Computed values

DFT-LDA predicts that monoclinic ordered NiSi₀.₂₅Ge₀.₇₅ (Pm) (+3% (010) biaxial strain) has a volume of 12.7 Å³/atom.
GGA-PBEsol gives rhombohedral Sr₃Lu₄O₉ (R3) a volume of 15.2 Å³/atom.
r2SCAN meta-GGA gives orthorhombic CoPt₃ (Cmmm) a volume of 14.6 Å³/atom. Experimentally, CoPt3 (Pm-3m) has a volume of 14.06 Å³/atom (diffraction).
TM gives RbIF (I4/mmm) a volume of 29.4 Å³/atom.
DFT-LDA predicts that monoclinic InGaS₂Se (Cm) has a volume of 23.6 Å³/atom.
GGA-PBEsol gives La2PtAs2 (P63/mmc) (+1.5% biaxial strain in the (0001) plane) a volume of 25.0 Å³/atom.
r2SCAN+SOC predicts that tetragonal CsHI₂ (I4/mcm) (uniaxially strained by -0.5% along [100]) has a volume of 42.9 Å³/atom.
r2SCAN+D4 gives P4S9 (P21/c) (-1% uniaxial strain along [100]) a volume of 25.1 Å³/atom. When unstrained P4S9 (P21/c) is measured, the volume is 25.03 Å³/atom (diffraction).
GGA-PBEsol gives tetragonal ZrFe₂Pd₉ (P4/mmm) a volume of 14.6 Å³/atom.
r2SCAN meta-GGA gives tetragonal SrNi₂Ga₂ (P4/nmm) a volume of 17.6 Å³/atom.
GGA-PBEsol gives rhombohedral Sr₂TiBiSe₆ (R-3) a volume of 27.3 Å³/atom.
MACE-MPA-0+D3(BJ) (machine-learned potential) predicts that CdHgZn4Te6 (P3m1) has a volume of 30.8 Å³/atom.
GGA-PBEsol gives trigonal CsKSeF₆ (P312) a volume of 22.2 Å³/atom.
r2SCAN+rVV10 predicts that cubic Pt₅O₈ (F-43m) has a volume of 13.3 Å³/atom.
r2SCAN meta-GGA gives tetragonal Mn₅Pt₄Au (P4/mmm) (antiferromagnetic order between adjacent (110) planes) a volume of 15.1 Å³/atom.
MACE-MPA-0+D3(BJ) (machine-learned potential) predicts that TiGeO4 (I-4) (+0.75% biaxial strain in the (001) plane) has a volume of 19.8 Å³/atom.
r2SCAN meta-GGA predicts that rhombohedral In₃Al₄P₄As₃ (R3m) (under 1.5 GPa pressure) has a volume of 23.2 Å³/atom.
SevenNet-0+D3(BJ) (machine-learned potential) gives VNO5 (P4/nmm) a volume of 10.8 Å³/atom.
MACE-MPA-0 (machine-learned potential) predicts that tetragonal Sr₂HfTiO₆ (P4/mmm) (under 5 GPa pressure) has a volume of 12.9 Å³/atom.
rev-vdW-DF2 predicts that rhombohedral LaFCl₂ (R3m) has a volume of 24.0 Å³/atom.
SevenNet-l3i5 (machine-learned potential) predicts that tetragonal FeNi₄Zn₃ (P4/mmm) has a volume of 11.9 Å³/atom.
r2SCAN meta-GGA gives orthorhombic La₄PtSe₃ (Cmmm) (uniaxially strained by -1% along [010]) a volume of 28.5 Å³/atom.
rev-vdW-DF2 predicts that trigonal Ca₂CrI₆ (P-31m) (under 1 GPa pressure) has a volume of 35.2 Å³/atom.
GGA-PBEsol predicts that orthorhombic PuGe (Pnma) (+0.5% (100) biaxial strain) has a volume of 22.2 Å³/atom.